Calculated properties

[MS2] BaSnO3 [Pm-3m], on the lattice of BaFeO3: theoretical E_g = 3.66 eV [measured: unstrained BaSnO3 (cubic perovskite, Pm-3m): band gap 2.95 eV (single crystal, optical transmission)]